Bi2LuO4Cl [P4/mmm, #123] | DFT-PBEsol (remark: doubtful) | harmonic mean of the directional hole effective masses 0.854 mₑ
HgZnBr4, 2D form | PBE+D4 | harmonic mean of the directional hole effective masses 0.776 mₑ
Al3ScN4 [Pm, #6] | DFT-PBEsol | harmonic mean of the directional hole effective masses 2.995 mₑ
Bi2Mg2Ca [P-3m1, #164] | DFT-r2SCAN | harmonic mean of the directional hole effective masses 0.155 mₑ [expt.: hole mass = 0.46 m_e (single crystal, density-of-states mass from room-temperature Seebeck and Hall data)]
TiHfSr2O6 [Fm-3m, #225], +2.4% biaxial strain in the (001) plane | mBJ | harmonic mean of the directional hole effective masses 1.536 mₑ
Pt2RbCs3Cl12 [P-4m2, #115] | DFT-PBE (remark: doubtful) | harmonic mean of the directional hole effective masses 3.637 mₑ
Zn2CdMg3Se6 [P3m1, #156] | DFT-PBEsol | harmonic mean of the directional hole effective masses 0.427 mₑ | polycrystalline shear modulus in the Voigt-Reuss-Hill approximation 17.47 GPa | Young's modulus (Voigt–Reuss–Hill average) 47.22 GPa | elastic tensor component C11 77.75 GPa | elastic tensor component C12 42.94 GPa
chalcopyrite InLiTe2 [I-42d, #122] | PBE+D3 | harmonic mean of the directional hole effective masses 0.354 mₑ | polycrystalline shear modulus in the Voigt-Reuss-Hill approximation 13.25 GPa | Young's modulus (Voigt–Reuss–Hill average) 34.97 GPa | elastic tensor component C11 42.27 GPa | elastic tensor component C12 25.57 GPa
NbTaAg2O6 [R3, #146], +4.5% biaxial strain in the (0001) plane | optB86b-vdW (remark: doubtful) | harmonic mean of the directional hole effective masses 2.412 mₑ
GeSi2N4 [P21/m, #11] | revPBE+D3(BJ) | harmonic mean of the directional hole effective masses 1.133 mₑ
Ba3SrTa2O9 [P63/mmc], -0.8% biaxial strain in the (10-10) plane | DFT-r2SCAN | harmonic mean of the directional hole effective masses 2.613 mₑ
Zn2AsBr [P2, #3] | GLLB-SC | harmonic mean of the directional hole effective masses 0.304 mₑ
MgGeO3 [R32] | DFT-PBE (remark: doubtful) | harmonic mean of the directional hole effective masses 2.506 mₑ
NbKCl6 [I-4m2, #119] | MS2 (remark: doubtful) | harmonic mean of the directional hole effective masses 1.723 mₑ
SnGeSi2O8 [Immm], +4.5% shear strain between [001] and [100] | rSCAN | harmonic mean of the directional hole effective masses 1.329 mₑ | elastic strain energy 6.520 meV atom⁻¹ | shear stress component 5.002 GPa
Hf2CaSrO6 [Imm2, #44] | DFT (LDA) (remark: doubtful) | harmonic mean of the directional hole effective masses 0.775 mₑ